Fe2GeSiY in I4mm
functional: PBEsol
computed electronic band gap: 0.0 eV

Ge5SiW3 in C2, shear strain of +3.6% between the [001] and [010] directions
functional: HISS+SOC
computed electronic band gap: 0.0 eV

Sc3HfGa2C2 (scandium hafnium gallium carbide) in P3m1
functional: HSE06
computed electronic band gap: 0.0 eV

NbCr2C2 (niobium chromium carbide) in R-3m
functional: LDA
computed electronic band gap: 0.0 eV

Ga4AlBN6 in R3, +1% uniaxial strain along [0001]
functional: DD-r2SCANH
computed electronic band gap: 4.6 eV

La2Se2Po in C2/m
functional: TASK
computed electronic band gap: 2.6 eV

Ca-Ag-Al compound CaAg3Al2 in Cmmm
functional: HSE06
computed electronic band gap: 0.0 eV

TiSnO4 (titanium tin oxide) in I-4m2, under biaxial strain of +4.5% in the (001) plane, other dimensions fixed
functional: HSE06
computed electronic band gap: 3.7 eV

rock-salt ZnO in Fm-3m, -1% uniaxial strain along [111]
functional: HLE17
computed electronic band gap: 2.2 eV
experiment: unstrained ZnO (P63mc): band gap 3.2 eV (300 K)

CGe4Sn3 in P3m1, +2% uniaxial deformation along [0001]
functional: HSE03
computed electronic band gap: 0.0 eV

Nb-Ru compound NbRu7 in Fmm2
functional: LDA
computed electronic band gap: 0.0 eV

CuC4N2H4Cl2 in C2/m, under 1.5 GPa
functional: HSE06+D3(BJ)
computed electronic band gap: 2.8 eV

Sr-Ir compound SrIr5 in P6/mmm
functional: HSE06
computed electronic band gap: 0.0 eV

dolomite-type C2MgO6Sr, -1% isotropic strain within the (0001) plane
functional: HSE06
computed electronic band gap: 7.0 eV

Au2ZnSiTe4 in I-4
functional: LC-ωPBE
computed electronic band gap: 5.3 eV

silicon ditelluride (SiTe2) in Ibam, under biaxial strain of +1.5% in the (001) plane, other dimensions fixed
functional: HSE06+D3(BJ)
computed electronic band gap: 0.4 eV

N2OTaY in Fmm2, lattice parameters set to LaTaN2O values
functional: TASK
computed electronic band gap: 2.0 eV
experiment: unstrained N2OTaY (alloy, Pnma): band gap 2.1 eV (diffuse reflectance)

Ti-Ni compound Ti5Ni3 in P4/mmm, lattice parameters set to Ti5Ir3 values
functional: HISS
computed electronic band gap: 0.0 eV

Al2SSe2 in Cc, under biaxial strain of +2% in the (010) plane, other dimensions fixed
functional: HSE06
computed electronic band gap: 3.4 eV

BaIS in C2/m
functional: HSE06
computed electronic band gap: 2.6 eV

Al5As2P3 in I-4m2
functional: LDA
computed electronic band gap: 1.3 eV

Ga3Al5As8 (gallium aluminum arsenide) in R3m, lattice parameters set to Ga3Al5P8 values
functional: r2SCAN0+SOC
computed electronic band gap: 2.6 eV

gadolinium orthotantalate (GdTaO4) in P2/c, -2% isotropic strain within the (001) plane
functional: HSE06
computed electronic band gap: 5.7 eV

Zr-Pd-Cu-Sn compound ZrPdCuSn in F-43m
functional: PBEsol+DMFT
computed electronic band gap: 0.0 eV

Mo-Rh-Al compound Mo2RhAl in Pmmm
functional: r2SCAN
computed electronic band gap: 0.0 eV

Cd2O6SbY in R3, lattice parameters set to Cd2YBiO6 values
functional: GW (G0W0@r2SCAN)
computed electronic band gap: 3.2 eV

InAl4P5 (indium aluminum phosphide) in I-4
functional: PBEsol+D3
computed electronic band gap: 1.5 eV

Ge2PbSi8Sn in P1
functional: TM
computed electronic band gap: 0.2 eV

Ag2Ca2F2SeTe in P4mm
functional: AM05
computed electronic band gap: 0.8 eV

Na2ScSbS4 in P2/m
functional: RS-DDH
computed electronic band gap: 2.3 eV

ReRhCoSi (rhenium rhodium cobalt silicide) in F-43m
functional: HSE06
computed electronic band gap: 0.0 eV

SeSn2Te in R-3m
functional: HSE06
computed electronic band gap: 0.0 eV